Computed values

- Pb3SnS2Se2 in Cmmm, at a pressure of 4 GPa: optPBE-vdW (remark: without LO-TO splitting) highest-frequency Γ mode without LO–TO splitting 228 cm-1
- LaAu2Si2 in I4/mmm: HSEsol (remark: without LO-TO splitting) highest-frequency Γ mode without LO–TO splitting 429 cm-1
- CsAlH2 in Cmcm: HSE06 calculated min. direct gap 1.411 eV
- Cu3AsS4 in P-43m, +2.4% biaxial strain parallel to (001), zero out-of-plane strain: PET-OMAD-S (machine-learned potential) ΔE vs. the undeformed cell 10.39 meV atom⁻¹, ⟨σ_∥⟩ (tension positive) 3.706 GPa
- zinc telluride (ZnTe) in F-43m, -0.5% (001) biaxial strain: HSE06 calculated min. direct gap 2.260 eV; vs measured: unstrained ZnTe (F-43m): band gap = 2.26 eV
- ZnAlAsS in R3m: PBEsol calculated min. direct gap 1.157 eV
- CdHg4Te5 in R3m: r2SCAN lowest q = 0 optical phonon frequency ν_opt (minus sign if imaginary) 16.11 cm-1, average κ_L at 300 K 1.041 W/mK, basal-plane (⊥ c) lattice thermal conductivity at T = 300 K 1.163 W/mK, κ_l,avg (300 K, no isotope scattering) 1.044 W/mK
- Sn5Si7 in P3m1: PET-OMAD-S (machine-learned potential) ΔE_f 0.17 eV/atom
- Cs2PbSeSO8 in R3m: HSE06 (remark: doubtful: it includes the strain energy of another functional's geometry) mixing energy relative to Cs2PbSe2O8 and Cs2PbS2O8 in the R-3m structure 3.205 meV atom⁻¹
- RbMgAuS2 in Cmme: r2SCAN+SOC ΔE_f -1.20 eV/atom
- Pb5ZnS6 in P-3m1, on the lattice of Pb5CdS6: HSE06 average nearest-neighbour interatomic distance 2.920 Å, average distance from the Zn site to its 6 nearest neighbors 2.726 Å
- BaZrSiO5 in C2/c: PBEsol mean electronic dielectric constant ε_∞ 3.857, long-wavelength refractive index n_∞ averaged over polarisation directions 1.964
- Cd3S2Se in Imm2: HISS calculated min. direct gap 2.271 eV
- gallium monoxide (GaO) in Immm: GW (G₀W₀@HSE06) calculated band gap E_g 3.98 eV
- magnesium germanium nitride (MgGeN2) in R3m: r2SCAN unit-cell edge length a 3.197 Å, cell parameter along the c axis 16.17 Å, density 4.350 g cm⁻³, average nearest-neighbour interatomic distance 1.872 Å; vs measured: MgGeN2 (Pna21): density = 4.41 g/cm³ (X-ray density, X-ray powder diffraction)
- Hf2TiN in Immm: HSE06 lowest q = 0 optical phonon frequency ν_opt (minus sign if imaginary) 132.3 cm-1
- SrBi2O4 in C2/m, [001] axis strained uniaxially by +1%: rVV10 calculated min. direct gap 2.440 eV
- PtAgCu in P3m1: HSEsol+SOC mean atomic volume 14.3 Å3/atom
- zirconium germanate (ZrGeO4) in Cmmm: SG4 (remark: without LO-TO splitting) highest-frequency Γ mode without LO–TO splitting 781 cm-1; vs measured: ZrGeO4 (I41/a): highest zone-centre phonon = 802 cm⁻¹ (powder, Raman spectroscopy)
- Ga6PAs4Sb in P3m1: r2SCAN (remark: without LO-TO splitting) highest-frequency Γ mode without LO–TO splitting 354 cm-1
- Hf2ZrS5Se in Cm: r2SCAN+D3(BJ) unit-cell edge length a 13.47 Å, b-axis lattice constant 3.664 Å, cell parameter along the c axis 8.687 Å, density 5.514 g cm⁻³, average nearest-neighbour interatomic distance 2.552 Å, angle β between the conventional lattice vectors a and c 105.0 degrees
- SrInN in P4/nmm: LDA ΔE_f -0.87 eV/atom
- ZrMoSe3Te in P3m1: r2SCAN+rVV10 mean atomic volume 24.0 Å3/atom
- Mg2Cd3S5 in R3m: DD-r2SCANH calculated min. direct gap 3.420 eV